potassium tetrabromopalladate(II) in P4/mmm / HSE06+D3 / net spin moment: 0.00 μB per atom
Li2Au in I4/mcm / DFT-r2SCAN / mass per unit volume: 6.54 g/cm3 / cohesive energy per atom: 2.63 eV per atom / DOS at the Fermi level: 0.28 per eV per atom
Li₃Pd₂Pt in R3̄c / DFT-r2SCAN / unscreened plasma frequency ωp from the r²SCAN functional: 6.60 eV / r2SCAN resistivity of a square wire of width 8 nm at 300 K: 8.3 μΩ cm / electrical resistivity due to phonon scattering at 77 K, calculated with Ziman's formula and the r2SCAN functional: 0.67 μΩ cm / r2SCAN phonon-limited TCR at 300 K: 0.366 % per K / r2SCAN Drude scattering time τ at 300 K: 27.2 fs / resistivity anisotropy ρ_max/ρ_min: 3.87
rock salt copper(I) chloride / DFT-r2SCAN / high-frequency relative permittivity: 5.88 / wavenumber of the lowest optical phonon at the Γ point: 43 1/cm / top of the phonon spectrum at Γ with the LO–TO correction applied: 153 1/cm / average frequency ω_avg of the polar lattice vibrations: 43 1/cm; vs experiment: CuCl (F-43m): electronic permittivity = 3.7
Zr₅AlSb₃ in P6₃/mcm / PBEsol, quasi-harmonic to first order / average linear thermal expansion coefficient from 300 to 1000 K calculated with PBEsol: 9.4 10⁻⁶/K / αL (directional mean, 300 K, PBEsol): 9.0 10⁻⁶/K / PBEsol Grüneisen parameter γ at 300 K: 1.70 / PBEsol thermal pressure coefficient at 300 K: 3.24 MPa/K
SnTe in Cmc21 / r2SCAN+rVV10 with independent particles and HSE06's gap / high-frequency dielectric constant ε∞ in the independent-particle approximation: 20.88 / polarization-dependent absorption edge shift: 0.08 eV / maximum theoretical power conversion efficiency (PCE) of a solar absorber layer 30 nm thick: 7.5 % / α(589 nm): 76.63 per μm; vs experiment: SnTe (Fm-3m): electronic permittivity = 45
AgSnF₇ in Cm / r2SCAN with independent particles and HSE06's gap, at long wavelengths / static birefringence Δn (IPA): 0.284 / long-wavelength refractive index (IPA): 1.66
β-stannous fluoride in P2₁2₁2₁ / an independent-particle absorption spectrum (r2SCAN+rVV10, shifted to HSE06's gap) (remark: on HSE06's gap) / V-number: 20.6 / α(240 nm): 43.02 per μm